First-principles data

Calculations on a sheet of FeNiSe4 (space group C2/m) (1 layer) with rVV10 yield a formation energy per atom of -0.11 eV atom⁻¹.
With DFT-HSE06, we obtain for the (010) Ba₂GeNAs surface (space group P2₁/m) (d_slab = 4.2 Å) a surface formation energy of 0.35 J/m^2.
With DFT-HSE06, we obtain for Ca3Mn2O7 (space group Cmc21) (remark: not the ground state) a calculated widest gap in the density of states around E_F of 1.895 eV, a calculated energy separation between the highest filled and lowest empty states of 1.895 eV and a largest on-site spin moment of 2.706 μ_B. As measured, Ca3Mn2O7 (Cmc21) has a band gap of 1.29 eV (polycrystal, 295 K, diffuse reflectance).
With PBEsol+DMFT, we obtain for MnWPtNi (space group Pmmm) a max. long-lived d moment (PM state) of 1.035 μ_B, a maximum short-time (τ = 0) d-shell moment of 2.222 μ_B and a ratio of the quasiparticle effective mass to the band mass of 1.918.
With DFT (LDA), we obtain for phosphorus at the arsenic position in LaPtAs (space group P6₃/mmc) (sublattice concentration 1/12) a DOS near E_F (about ±0.4 eV) of 0.370 states/eV per atom.
Calculations on Heusler MgPd₂Sb with DFT-PBEsol yield a DOS near E_F (about ±0.2 eV) of 0.323 states/eV per atom and a mean Fermi speed of 7.891 10⁵ m/s.
With DFT-PBEsol, we obtain for Hf₂Ni₂GaSb (space group I-42d) an electron effective mass of 0.52 mₑ.
Calculations on RbKCu2H4 (space group F-43m) with TPSS (remark: doubtful: the cell's symmetry or starting geometry may have kept it from a lower structure) yield a calculated band-gap energy of 2.40 eV.
Calculations on Sr₂BN₂F (space group Pnma) with DFT-PBEsol yield a calculated widest gap in the density of states around E_F of 2.595 eV and a calculated energy separation between the highest filled and lowest empty states of 2.595 eV.
With DFT-HSE06, we obtain for the (110) CuInSn surface (space group F-43m) (d_slab = 13.4 Å) (remark: doubtful: it includes the strain energy of another functional's geometry) a surface formation energy of 0.59 J/m^2.
Calculations on a neutral native indium interstitial in In₅GaAl₂As₈ (space group Pm) (32-atom simulation cell, with respect to the elemental phases) with r²SCAN+D3(BJ)-ATM (remark: doubtful: it includes the strain energy of another functional's geometry) yield a formation energy E_f of 2.38 eV.
With DFT (LDA), we obtain for a neutral native indium interstitial in Cu₄In₃GaO₈ (space group P2/m) (32-atom simulation cell, with respect to the elemental phases) (remark: doubtful: it includes the strain energy of another functional's geometry) a formation energy E_f of 1.92 eV.
Calculations on PtPdGe (space group P4/nmm) with DFT-PBEsol yield a DOS near E_F (about ±0.4 eV) of 0.230 states/eV per atom.
Calculations on ilmenite-type ZnGeO₃ with DFT-PBEsol yield a K_0 of 186 GPa.
Calculations on the (110) KO surface (space group Cmce) (d_slab = 4.8 Å) with r²SCAN+D3(BJ)-ATM yield a calculated band-gap energy of 1.76 eV.
Calculations on Al₂SiTe (space group I-42d) with DFT (LDA) (remark: doubtful: it includes the strain energy of another functional's geometry) yield a formation energy per atom of -0.11 eV atom⁻¹.